Calculated properties

Within r2SCAN+D3(BJ), monoclinic ordered Hf0.5Zr0.5S2 (C2/m, No. 12) is found to have a volume of 22.9 Å^3/atom.
Experimentally, unstrained TaAl3 (I4/mmm) has a volume of 15.75 Å³/atom (293 K, diffraction). D022 TaAl3 (I4/mmm) (-1% biaxial strain in the (100) plane) was studied in DFT-PBEsol, where its volume equals 15.4 Å^3/atom.
monoclinic SnSi3Ge3C (Cm, No. 8) was studied in DFT-PBEsol, where its polycrystalline P-wave velocity equals 5.640 km s⁻¹, its S-wave velocity of the polycrystalline material equals 3.134 km s⁻¹ and its elastic Debye temperature θD equals 386.9 K.
Within HISS, tetragonal MgAlGaSnAs4 (I-4, No. 82) (at 2 GPa) (remark: without LO-TO splitting) is found to have a top zone-centre optical mode of 359 1/cm.
Within DSH, BaSr3O4 (Pm-3m) is found to have a calculated VBM–CBM gap of 5.52 eV.
CaLaS2 (P4/mmm) was studied in PET-OMAD-S (machine-learned potential), where its K0 equals 69 GPa.
Within r2SCAN+rVV10, orthorhombic Sc6AlN7 (Immm, No. 71) is found to have an E_form of -2.11 eV per atom.
rhombohedral ordered Cd0.4Zn0.6S0.2Te0.8 (R3m, No. 160) was studied in optB88-vdW, where its volume equals 29.9 Å^3/atom.